Simulation summary

Task: estimate the r²SCAN result for Na2TiWO6 (P4mm).
Answer: volume 11.6 Å³/atom

Task: estimate the r²SCAN result for LaIrPtAl5 (Imm2).
Answer: volume 18.6 Å³/atom

Task: estimate the r²SCAN result for Sc6CoIr5 (Cmmm).
Answer: volume 16.4 Å³/atom

Q: What does r²SCAN give for Pd4CuSn (C2/m)?
A: The volume is 15.2 Å³/atom.

Q: What does r²SCAN give for Pd5Pt6In (Immm)?
A: The volume is 15.4 Å³/atom.

Task: estimate the r2SCAN+rVV10 result for KNa2GdI6 (C2).
Answer: volume 42.0 Å³/atom

Q: What does r²SCAN give for SrCaSn2O6 (Pmc2_1)?
A: The volume is 12.8 Å³/atom.

Q: What does r2SCAN+rVV10 give for TlMgNpCl6 (P-31c)?
A: The volume is 30.1 Å³/atom.

Q: What does r²SCAN give for TiTa4Mo (C2/m)?
A: The volume is 17.4 Å³/atom.

Q: What does r²SCAN give for TiIr5Ga4 (P4/mmm)?
A: The volume is 14.1 Å³/atom.

Task: estimate the r²SCAN result for Zr2RhSi (Pmc2_1).
Answer: volume 18.3 Å³/atom

Task: estimate the r²SCAN result for SrCa2Ag (P4mm).
Answer: volume 36.4 Å³/atom

Task: estimate the r²SCAN result for TlGeIrO6 (P-31c).
Answer: volume 11.8 Å³/atom

Task: estimate the r²SCAN result for Sc2ZrNbN4 (P2/m).
Answer: volume 11.3 Å³/atom

Task: estimate the r2SCAN+rVV10 result for Na2LiBi (P6_3/mmc).
Answer: volume 26.8 Å³/atom

Q: What does r2SCAN+rVV10 give for Na3YU2Se6 (C2/m)?
A: The volume is 26.1 Å³/atom.

Task: estimate the r2SCAN+rVV10 result for HfGeSe6 (C2/m).
Answer: volume 24.7 Å³/atom

Task: estimate the r²SCAN result for PdPt10In6 (C2/m).
Answer: volume 17.3 Å³/atom

Task: estimate the r²SCAN result for BaCa4Ag2 (P2_1/m).
Answer: volume 35.8 Å³/atom

Q: What does r2SCAN+U give for orthorhombic KMnF3 (Pnma)?
A: The volume is 14.7 Å³/atom.
As measured, KMnF3 (Pm-3m) has a volume of 14.66 Å³/atom (190 K, diffraction).

Q: What does r²SCAN give for K4SnO3 (Pbca)?
A: The volume is 21.4 Å³/atom.

Q: What does r²SCAN give for Hf5Ru3 (P4/mmm)?
A: The volume is 18.0 Å³/atom.

Task: estimate the r²SCAN result for Y3MgCo8 (R3m).
Answer: volume 15.0 Å³/atom

Task: estimate the r²SCAN result for Sc12ZrIn3 (P4/mmm).
Answer: volume 23.5 Å³/atom